Computed values

Lu2Sc4WN8 in C2/m / DFT-LDA / net magnetic moment μ 0.00 μB/atom
RhSbSe in P213 / r2SCAN+rVV10 / modulus of rigidity 77 GPa / E 193 GPa
r-TiAl2, (116) surface / the study of adsorption in HSE06 (starting from r2SCAN's structures) / ΔE_H* (HSE06) -0.86 eV / ΔE_N* (HSE06) -2.06 eV / E_ads(H) − E_ads(N) (HSE06) 1.19 eV
NH4Mg3AlSi3O10(OH)2 in P21 / HSE / net magnetic moment μ 0.00 μB/atom
Bi1 O6 Sb1 Sr1 in P312, no. 149 / an optimally tuned hybrid (PBE-based, with a spin-orbit correction) / theoretical Eg^dir − Eg (optimally tuned hybrid) 0.14 eV
B1 MgSe / r²SCAN / crystal density 4.17 g cm⁻³ / decomposition energy ΔEd (compound minus competing phases) 10 meV atom⁻¹ [observed: density 4.2 g/cm³ (rock salt)]
Cd4 F7 N1 O3 in C2/m, no. 12 / G0W0@r2SCAN / quasi-particle gap from single-shot GW 4.32 eV
Sn2P2S6 in Pc / r2SCAN+rVV10 / B0 22 GPa
wurtzite BAs in P63mc, no. 186 / r2SCAN, harmonic / frequency of the lowest-lying optic mode at the Brillouin-zone centre (r²SCAN, imaginary taken as negative) 139 cm-1 / r2SCAN maximum zone-center phonon frequency without the nonanalytic correction 708 cm-1 / min. cell-doubling phonon freq. (r2SCAN, imaginary as negative) 111 cm-1 / largest-magnitude imaginary frequency in the r2SCAN phonon spectrum (shown as negative, 0 if none) 0 cm-1 / highest phonon frequency calculated with r2SCAN 727 cm-1 / average phonon frequency ⟨ω⟩ calculated with r2SCAN 439 cm-1 [observed: BAs (zinc blende, F-43m): highest zone-centre phonon 697.7 cm⁻¹ (single crystal, Raman spectroscopy)]
F2 O3 Ti2 in Cmmm, no. 65 / HSE / theoretical smallest direct gap 4.27 eV
Be3Sc2Si6O18 in P6/mcc / GGA-PBEsol / volume 12.6 Å^3/atom
Cd1 Cr8 Mg2 Pd9 Pt4 in P4/mmm, no. 123 / r2SCANh / net magnetic moment μ 0.00 μB/atom